formula & space group & system & theory & remark & result & observed \\
\hline
zinc blende InSb & - & - & PW91 & - & E$_f$ -0.14 eV atom⁻¹ & formation enthalpy = -30.5 kJ/mol \\
ordered Ta$_{0.2}$Nb$_{0.8}$N & P$\bar{6}$m2 & +2% uniaxial strain along [11-20], other dimensions held & r²SCAN & - & ⟨d$_{NN}$⟩ 2.230 angstrom; minimum first-shell distance around Ta 2.226 angstrom; longest center-to-vertex distance in the Ta coordination polyhedron 2.243 angstrom & - \\
NiPS3 & C2/m & -0.5% biaxial strain in the (001) plane & LDA & - & maximum spin magnetic moment on a single atom 0.911 μ_B; strain energy 0.558 meV/atom; mean in-plane stress σ$_∥$ (positive = tensile) -1.071 GPa & unstrained NiPS3 (C2/m): ordered moment = 1.05 μB (for Ni, by neutron diffraction) \\
ordered BaZr$_{0.5}$Ti$_{0.5}$O$_3$ & P4mm & -1.2% biaxial strain in the (001) plane & PBE & doubtful & directionally averaged hole effective mass (harmonic mean) 1.259 m_0 & - \\
ordered Si$_{0.5}$Sn$_{0.5}$ & Cm & - & PBEsol & - & a 14.11 angstrom; lattice parameter b 4.209 angstrom; length of lattice vector c 7.319 angstrom; theoretical density 4.553 g cm⁻³; ⟨d$_{NN}$⟩ 2.512 angstrom; β (conventional cell) 99.84 deg & - \\
NbPt$_2$Si$_3$ & Pmc2$_1$ & - & LDA & - & cell volume per atom 14.9 Å³/atom & - \\
Ir$_2$RhCoAl$_4$ & P4/mmm & - & PBE & - & theoretical density 10.28 g cm⁻³; ⟨d$_{NN}$⟩ 2.555 angstrom; a 5.960 angstrom; length of lattice vector c 2.976 angstrom; ⟨d$_{NN}$⟩ (Ir site, 8-fold coordination) 2.580 angstrom & - \\
rock salt TaC & - & - & MACE-MPA-0 (machine-learned potential) & without LO-TO splitting & ω$_{max}$(Γ) 448 1/cm & - \\
GaAlNP & Pmm2 & +0.5% biaxial strain in the (001) plane & PBE & - & a 3.527 angstrom; lattice parameter b 3.591 angstrom; length of lattice vector c 4.922 angstrom; theoretical density 3.774 g cm⁻³; ⟨d$_{NN}$⟩ 2.088 angstrom; minimum first-shell distance around P 2.294 angstrom & - \\
TiSi$_2$O$_6$ & C2 & +1.6% uniaxial strain along [010] & PBEsol & - & directionally averaged hole effective mass (harmonic mean) 2.696 m_0 & - \\
LaYTa2O8 & C2 & -0.8% biaxial strain in the (100) plane & PBEsol & - & calculated band gap 3.96 eV & - \\
Ga7P6As & R3m & - & LDA & - & bulk elastic modulus 87 GPa & - \\